DFT results

WC gives a (010)-oriented Mg1 O2 Zn1 surface [Pmc21, no. 26] (t_film = 5.6 Å) a calculated smallest direct gap of 2.289 eV. When Mg1 O2 Zn1 (alloy, P63mc) is measured, the band gap is 4.5 eV (film). DFT (r2SCAN) gives a (110)-oriented Mo3 W5 surface [P4/mmm, no. 123] (t_film = 11.1 Å) (remark: doubtful) a density of states within about 0.2 eV of the Fermi level of 0.714 states/eV per atom. PET-OMAD-S (machine-learned potential) gives the neutral point defect V_Ru (14-fold site) in Hf5 Ru6 Sn1 [Immm, no. 71] (24-atom host supercell, chemical potentials taken from the elemental phases) a defect formation energy of 2.0 eV. HSEsol+SOC gives a (100)-oriented stannite-type Cu2HgGeTe4 surface (t_film = 9.2 Å) an electron affinity of 4.7 eV. hybrid DFT (HSE06) predicts that a (11-20)-oriented Cu1 Gd1 Ge1 surface [P63/mmc, no. 194] (t_film = 8.4 Å) has a calculated band gap of 0.0 eV. mBEEF gives the point defect Be_Mg in Cd3 Mg1 S4 [P3m1, no. 156] (sublattice concentration 1/4) a calculated widest gap near the Fermi level of 2.274 eV and a calculated gap between filled and empty levels of 2.274 eV. EAM (force field) predicts that Co8 Mo1 [I4/mmm, no. 139] (remark: doubtful: it relaxed to a cell whose proportions differ from the given one's by over 8%) has a shear modulus (Hill average) of 39.32 GPa, a Young's modulus (Hill average) of 109.3 GPa, an elastic constant C11 of 227.5 GPa, an elastic constant C12 of 104.1 GPa, an elastic constant C13 of 171.9 GPa and an elastic constant C33 of 183.8 GPa. DFT (PBEsol) predicts that Fe2TlSe2 [I4/mmm] has a lattice constant a of 3.607 Å, a lattice constant c of 15.01 Å, a density of 8.060 g/cm³, a mean distance to the nearest neighbour of 2.608 Å and a shortest distance between two atoms of 2.430 Å. As measured, it has a = 3.89, c = 14 Å (X-ray diffraction). SG4 gives Fr2 I3 K1 [P-3m1, no. 164] an elastic constant C44 of 7.33 GPa, a Poisson's ratio (Hill average) of 0.295, a longitudinal speed of sound in a polycrystal of 1.829 km/s, a transverse speed of sound in a polycrystal of 0.986 km/s and an elastic Debye temperature of 86.39 K. DFT (PBEsol) predicts that the point defect Ru_Ge in L12 Fe3Ge (sublattice concentration 1/8) has a density of states within about 0.4 eV of the Fermi level of 0.998 states/eV per atom, a spin polarisation near the Fermi level of -25.88 % and a largest spin moment on one atom of 2.196 μB. MS1 predicts that a neutral Li interstitial in MgCdHg2Se4 [P3m1] (32-atom cell, from the pure elements) (remark: doubtful: it includes the strain energy of another functional's geometry) has a defect formation energy of -0.7 eV. HSE03 predicts that a (100)-oriented Ge1 Sc5 Te4 surface [I4/m, no. 87] (t_film = 9.1 Å) has a density of states within about 0.2 eV of the Fermi level of 0.510 states/eV per atom. sX-LDA gives a nanosheet of Hf4 Se8 Te2 Zr1 a calculated widest gap near the Fermi level of 0.206 eV and a calculated gap between filled and empty levels of 0.206 eV. MVS predicts that a nanosheet of Hf3 S4 Se4 Ti1 [Cm, no. 8] (1-layer) has a calculated smallest direct gap of 0.674 eV. revPBE0 gives Sn2Ge2SeTe3 [Cm] (remark: doubtful) a median energy of the optical transitions of 2.466 eV. HSE03 predicts that Bi1 Sb2 Te4 [R-3m, no. 166] (remark: doubtful) has a density of states within about 0.2 eV of the Fermi level of 0.453 states/eV per atom.